Computed values

Q: What does DFT-PBEsol give for TiPd2Ag4 in C2/m (at 10 GPa)?
A: The mean atomic volume is 15 Å³ per atom.

As measured, C9H6FeO8 (P-1) has a volume of 11.81 Å³/atom (100 K, diffraction).
Task: estimate the HSE06+D3(BJ) result for C9H6FeO8 in P-1.
Answer: mean atomic volume 12 Å³ per atom

Task: estimate the DFT-r2SCAN result for ZrTa7 in P4/mmm.
Answer: mean atomic volume 19 Å³ per atom

Task: estimate the DFT-r2SCAN result for thortveitite-type scandium pyrogermanate in C2/m.
Answer: mean atomic volume 13 Å³ per atom

Q: What does MACE-MPA-0+D3(BJ) (machine-learned potential) give for BeCuGaS3 in Cc?
A: The mean atomic volume is 17 Å³ per atom.

Task: estimate the r2SCAN+D3(BJ) result for AuS2Cl in C2221 (uniaxial [100] strain of +1%).
Answer: mean atomic volume 24 Å³ per atom

Task: estimate the DFT-r2SCAN result for TiAuZn2 in P4/mmm.
Answer: mean atomic volume 16 Å³ per atom

Measurements on WO3 (P21/c) find a volume of 13.22 Å³/atom (diffraction).
Task: estimate the DFT (LDA) result for WO3 in Pm-3m.
Answer: mean atomic volume 14 Å³ per atom